Computed values

compound	symmetry	case	method	remark	result	experiment
diamond cubic Sn	-	-	PBEsol+D3	doubtful	N(E) within ~0.2 eV of E$_{F}$ 0.067 states/eV per atom	-
FePS3	C2/m	sheet, 1 layer	PBE	-	theoretical energy gap 0.00 eV	-
ordered Al$_{0.5}$Ga$_{0.5}$Sb	Cm	-	r²SCAN	doubtful: it includes the strain energy of another functional's geometry	E$_{f}$ -0.23 eV atom⁻¹	-
N5 Sc4 Y1	I4/mmm	hafnium on the yttrium site (Hf$_\text{Y}$), 1 in every 5 substituted	PBEsol	-	N(E) within ~0.4 eV of E$_{F}$ 0.069 states/eV per atom	-
Ir1 La1 P1(110) slab	I4$_{1}$md	film thickness 4.4 Å	optB88-vdW	doubtful: it includes the strain energy of another functional's geometry	surface energy 1.26 J/m2	-
Al2 O3(11$\bar{2}$0) slab	R3m	film thickness 7.5 Å	PBEsol	-	surface energy 1.68 J/m2	Al2 O3 (phase not stated): mean surface energy 0.905 J/m² (face)
Fe1 Pb1 Ru2	Fm$\bar{3}$m	-	PBEsol	-	net magnetic moment μ 1.05 μ_B/atom	-
Ca1 Mn1 O3(100) slab	Pnma	film thickness 5.4 Å	r²SCAN	not the ground state	CBM depth below vacuum 4.55 eV	-
ordered Ba$_{0.8}$Sr$_{0.2}$(100) slab	I4/m	film thickness 5.4 Å	PBEsol	-	surface energy 0.39 J/m2	-
Pt1 Ru1(100) slab	Pmn2$_{1}$	film thickness 6.8 Å	r²SCAN	-	surface energy 2.62 J/m2	-
Au1 Pd1 Sn2(11$\bar{2}$0) slab	P$\bar{3}$m1	film thickness 6.2 Å	LDA	-	WF 4.54 eV	-
Ag1 Al1 S2	P3m1	-	PBEsol	-	lattice constant a 3.496 Å; cell parameter along the c axis 6.754 Å	a = 3.5, c = 6.84 Å (diffraction)
C3 Pb1 Si2(100) slab	Imm2	film thickness 4.9 Å	PET-OMat-S (machine-learned potential)	-	surface energy 1.81 J/m2	-
Nb1 Si4 W1	C2/m	gallium on the silicon site (Ga$_\text{Si}$) (next to 2 Nb, 5 Si and 3 W), 4.17% Ga doping	r²SCAN	-	N(E) within ~0.4 eV of E$_{F}$ 0.264 states/eV per atom	-
ordered Sn$_{0.5}$Ge$_{0.5}$Se	Pmc2$_{1}$	nanosheet, 2-layer slab	rev-vdW-DF2	doubtful	average electron effective mass 0.44 mₑ	-
ordered Sn$_{0.25}$Si$_{0.75}$C	P3m1	gallium on the tin site (Ga$_\text{Sn}$), 1 in every 4, with +1.5% equibiaxial strain parallel to (0001) in the ordered crystal's frame	rSCAN	doubtful: it includes the strain energy of another functional's geometry	substitution energy -0.64 eV	-
Pb1 S1 Sn1 Te1(11$\bar{2}$0) slab	R3m	film thickness 4.4 Å	LDA	-	valence band maximum below the vacuum level 4.90 eV	-
ordered Ga$_{0.4}$Al$_{0.6}$	Immm	-	PBEsol	-	N(E) within ~0.2 eV of E$_{F}$ 0.390 states/eV per atom	-
Al2 B1 In2 P5	Cm	-	GFN1-xTB (tight binding)	-	mean atomic volume 21.1 Å^3/atom	-
Cd13 K1	Fm$\bar{3}$c	indium on the cadmium site (In$_\text{Cd}$) (12-fold site), 1 in every 26 substituted	PBEsol	-	substitution energy 0.32 eV	-
theta-CuGa$_{2}$(001) slab	-	film thickness 17.3 Å	rSCAN	doubtful: it includes the strain energy of another functional's geometry	surface energy 1.08 J/m2	-
B2 CoAl(110) slab	-	film thickness 10.1 Å	PBE	-	average nearest-neighbor distance 2.439 Å; distance between the top and bottom atomic planes of the slab 8.273 Å; smallest interatomic separation 2.399 Å	-
C2 Hf1 Ta1	P4/mmm	neutral carbon monovacancy (V$_\text{C}$) (next to 4 Hf and 2 Ta), 32-atom supercell	PBEsol	-	average nearest-neighbor outward relaxation at the defect site 0.076 Å; displacement d$_{max}$ of the most displaced host atom 0.135 Å	-
Mo1 S2 Te2 W1	P3m1	-	HSE06	-	theoretical largest energy gap near the Fermi level 0.950 eV; theoretical energy of the lowest unoccupied state relative to the highest occupied state 0.950 eV	-
ordered In$_{0.5}$Al$_{1.5}$O$_{3}$	R3	-	MACE-MPA-0 (machine-learned potential)	-	G$_{H}$ 109.0 GPa; E$_{Hill}$ 277.3 GPa; single-crystal elastic constant C11 382.7 GPa; single-crystal elastic constant C12 153.4 GPa; single-crystal elastic constant C13 105.4 GPa; single-crystal elastic constant C33 338.7 GPa	-
orthorhombic-I HfO$_{2}$(001) slab	-	film thickness 10.1 Å	SevenNet-0 (machine-learned potential)	-	surface energy 1.48 J/m2	-
As2 Sb1 Sn3	Immm	-	PBE	doubtful: the cell and its end members may not have kept one structure	SnAs–SnSb mixing energy (Fm$\bar{3}$m endmembers as reference) 17.02 meV atom⁻¹	-
Hf2 O14 Sn1 Ti1 Y4	C2/m	-	TPSS	-	mean atomic volume 12.7 Å^3/atom	-
Hf1 O6 Sr2 Ti1	I4/m	-	PBE	-	average electron effective mass 0.77 mₑ	-
Nb3 Re2 Sc1	Cm	titanium on the scandium site (Ti$_\text{Sc}$), 1 in every 6 substituted	PET-OMat-S (machine-learned potential)	-	substitution energy 0.34 eV	-
Au2 P3	C2/m	arsenic on the phosphorus site (As$_\text{P}$) (3-fold site), 8.33% As doping	rSCAN	-	theoretical energy of the lowest unoccupied state relative to the highest occupied state 0.000 eV	-
SnGe	P63mc	Sb substituting for Ge, 1 in 18	r²SCAN	-	lattice constant a 4.346 Å; cell parameter along the c axis 7.149 Å; average distance from the dopant site to its 4 nearest neighbors 2.850 Å; lattice volume change on a per-atom basis 1.672 %	-